First-principles data

With r²SCAN, we obtain for Ruddlesden-Popper Sr2ZrO4 (I4/mmm) a net magnetization of 0.00 Bohr magnetons per atom.
With r²SCAN, we obtain for orthorhombic HfCuAl (Cmcm) a mass density of 9.44 g/cm³, an energy of cohesion of 5.02 eV/atom and a total DOS at the Fermi energy of 0.56 per eV per atom.
Calculations on hexagonal WSi2N4 (P6_3/mmc) with r2SCAN+rVV10 yield a formation energy of -1.17 eV/atom.
Calculations on rhombohedral AlPO3 (R-3) with r2SCAN+rVV10 yield a mass density of 3.07 g/cm³, a decomposition energy ΔE_d (compound minus competing phases) of 270 meV atom⁻¹ and an energy of cohesion of 5.65 eV/atom.
Calculations on Ta6SnGe (Pm-3) (no spin) with r²SCAN yield a formation energy of -0.12 eV/atom.
With r2SCANh, we obtain for K3Na3Lu8O15 (C2/m) a mean atomic volume of 14.2 Å³ per atom.
Calculations on cubic LiYb2Pb (Fm-3m) with r²SCAN yield a formation energy of -0.45 eV/atom.
With HSE, we obtain for Cu2ZnSnSe4 (I-42m) a computed band-gap energy of 0.64 eV. In experiments on Cu2ZnSnSe4 (I-4), the band gap is 1.0 eV (direct).
With r²SCAN, we obtain for hexagonal RbVCl3 (P6_3/mmc) a net magnetization of 0.00 Bohr magnetons per atom.
With HSE, we obtain for trigonal CaCN2 (P3_121) a computed smallest valence-to-conduction band separation at the same k-point of 5.82 eV.
With r²SCAN, we obtain for V2MoRe (Fm-3m) a net magnetization of 0.00 Bohr magnetons per atom.
With r²SCAN, we obtain for cubic CeNi4Pb (F-43m) a computed band-gap energy of 0.00 eV.
With PBEsol+DMFT at 600 K with a fixed double counting, we obtain for cubic SrNi2 (Fd-3m) (double counting: fixed, kelvin: 600) a magnetic-ion character at the poorer band edge in DMFT, set to 0 if gapless or if a wide band determines the gap of 0.0 %.
Calculations on monoclinic SrMnSi2O6 (C2/c) with r2SCAN+U yield a mass density of 4.04 g/cm³ and a decomposition energy ΔE_d (compound minus competing phases) of -4 meV atom⁻¹.
With r2SCAN+rVV10, we obtain for orthorhombic Ir2Se2BrCl (Pmc2_1) a mean atomic volume of 22.1 Å³ per atom.
With r2SCAN+rVV10, we obtain for hexagonal Hg3GaAsSCl4 (P6_3mc) a formation energy of -0.84 eV/atom.
Calculations on TiFeCo4Si2 (I41/amd) (transition: Curie) with PBE linear response yield a paramagnetic Curie temperature θ_p from linear-response theory of 608 K.
Calculations on perovskite LaTiO2N (Imma) with r²SCAN yield a mean atomic volume of 12.2 Å³ per atom.
With HSE, we obtain for tetragonal CaCdO2 (I4_1/amd) a computed band-gap energy of 2.52 eV. Measurements on Cd0.5Ca0.5O (alloy, Fm-3m) find an optical gap of 2.83 eV.
With r²SCAN, we obtain for cubic RhSbSe (P2_13) a net magnetization of 0.00 Bohr magnetons per atom.
Calculations on orthorhombic NaFe3Ge2O8 (Pmna) with r2SCAN+U yield a mean atomic volume of 10.7 Å³ per atom.
With rev-vdW-DF2, we obtain for rhombohedral LiGeCl3 (R3c) a formation energy of -1.36 eV/atom.
With GGA-PBE, we obtain for famatinite Cu3SbS4 (I-42m) a formation energy of -0.23 eV/atom. In experiments on it, the formation enthalpy is -248 kJ/mol (powder, 298 K, EMF).
With r²SCAN, we obtain for Ca2TiReO6 (P21/c) a site magnetic moment (max.) of 1.17 μB and an energy of the lowest non-ferromagnetic order relative to the ferromagnetic state of -391.5 meV per magnetic atom.
Calculations on tetragonal NaLaAu4O8 (I-4) with r²SCAN yield a mass density of 9.42 g/cm³, a decomposition energy ΔE_d (compound minus competing phases) of -79 meV atom⁻¹ and an energy of cohesion of 4.09 eV/atom.
Calculations on trigonal Cs2HfF6 (P-3m1) with HSE yield a formation energy of -3.58 eV/atom.
Calculations on tetragonal RbNaTe (P4/nmm) with r2SCAN+rVV10 yield a computed band-gap energy of 2.53 eV.
With HSE, we obtain for defect chalcopyrite CdIn2Te4 a computed band-gap energy of 1.66 eV. When it is measured, the band gap is 1.27 eV (optical absorption).
Calculations on monoclinic Mn5CrO8 (C2/m) with r2SCAN+U yield a mass density of 4.86 g/cm³.
Calculations on Cu2GeS3 (P31) with HSE yield a computed smallest valence-to-conduction band separation at the same k-point of 1.06 eV. As measured, Cu2GeS3 (Cc) has a band gap of 1.59 eV (exciton photoluminescence).
With r²SCAN, we obtain for monoclinic Th2PN2 (C2/m) a net magnetization of 0.00 Bohr magnetons per atom.
With r²SCAN, we obtain for tetragonal KCrO2 (I-42d) a site magnetic moment (max.) of 2.33 μB, a μ_0M of 0.58 T and an energy of the lowest non-ferromagnetic order relative to the ferromagnetic state of 39 meV per magnetic atom.